Computed values

HgBeO2 (001) surface in P2_1; band alignment in G0W0 (on r2SCAN's bands); G0W0 ionization potential 8.24 eV; G0W0 electron affinity of the most stable surface 5.26 eV
VMo7 in P4/mmm, (113) surface; DFT (r2SCAN); surface energy γ 3.3 J/m²
Ca2Ir5Ga2 in R-3m; DFT (r2SCAN); mean atomic volume 17 Å³ per atom
Ca3RuO in Pm-3m; DFT (r2SCAN); total magnetic moment per atom 0.1 Bohr magnetons per atom
wurtzite manganese monotelluride; hybrid DFT (HSE06); computed bandgap energy 2.9 eV [experiment: MnTe (P63mc): band gap 2.5 eV (film, 100 nm, Tauc plot from transmittance and reflectance)]
MgCdO2 in R-3m; hybrid DFT (HSE06); mean atomic volume 11 Å³ per atom
Y2GaTe in Cmcm; r2SCAN+rVV10; surface energy for the energetically favored orientation and termination 0.42 J/m²; WF of the most easily formed facet in its most stable termination 3.57 eV
SrCa4O5 in C2/m; hybrid DFT (HSE06); computed bandgap energy 5.2 eV
dicopper selenide (Cu2Se) in P4_32_12; DFT-PBEsol; E_f 0.0 eV/atom [experiment: Cu2Se (phase not stated): formation enthalpy -59.4 kJ/mol (298 K)]
Sc2Hf14Ga5C10Br in P-6m2; DFT (r2SCAN); mean atomic volume 15 Å³ per atom
Ba4OSe3 in Pmmn; hybrid DFT (HSE06); total magnetic moment per atom 0.0 Bohr magnetons per atom
MnCo5Pt4 (312) surface in Cmcm; DFT (r2SCAN); surface energy γ 2.0 J/m²
InAlN2 (010) surface in Pmc2_1; r2SCAN+rVV10; semi-local DFT electron affinity (EA) 3.78 eV; semilocal IP 5.55 eV
TiCu3 in P63/mmc, (0001) surface; the study of adsorption in HSE06+D4 (starting from r2SCAN's structures) (remark: on one of two sides that nearly tie); ΔE_ads of H (HSE06-D4) -0.19 eV; ΔΔE_ads(H − OH) with the D4-corrected HSE06 hybrid functional 0.20 eV
Ca3Si2B15 in Cmmm; DFT (r2SCAN); bulk elastic modulus 131 GPa
In2(CN2)3 in P321; r2SCAN+rVV10; density ρ 3.82 g/cm^3; energy above the convex hull of competing phases 18 meV per atom; E_coh per atom 5.25 eV/atom
Sr3AlO4F in I4/mcm; DFT (r2SCAN); density ρ 4.86 g/cm^3; energy above the convex hull of competing phases -20 meV per atom; E_coh per atom 5.71 eV/atom
orthorhombic platinum monogermanide, interstitial hydrogen (H_{i}); DFT (r2SCAN); binding energy (BE) of one additional H atom -1.24 eV; volume change on inserting one H atom 8.2 Å3; change in the cell's net magnetic moment due to a single hydrogen interstitial 0.00 μB
Rb3Ba10Cu2Nb15O50 in P2/m; hybrid DFT (HSE06); computed bandgap energy 1.5 eV
Mn5O8 in C2/m; r2SCAN+U; density ρ 4.89 g/cm^3; energy above the convex hull of competing phases 0 meV per atom [experiment: density 4.85 g/cm³ (monoclinic, 293 K)]
Zn7BeTeSe7 in P3m1; hybrid DFT (HSE06); computed direct gap Eg^dir 1.48 eV; computed energy gap including spin-orbit interaction 1.17 eV
HfFeCo2 (110) surface in P4/mmm; DFT (r2SCAN); surface energy γ 2.2 J/m²
KBiTe2 in R-3m; DFT (r2SCAN); computed bandgap energy 1.4 eV
Mo2GeC in P63/mmc, (10-10) surface; DFT (r2SCAN); work function 4.2 eV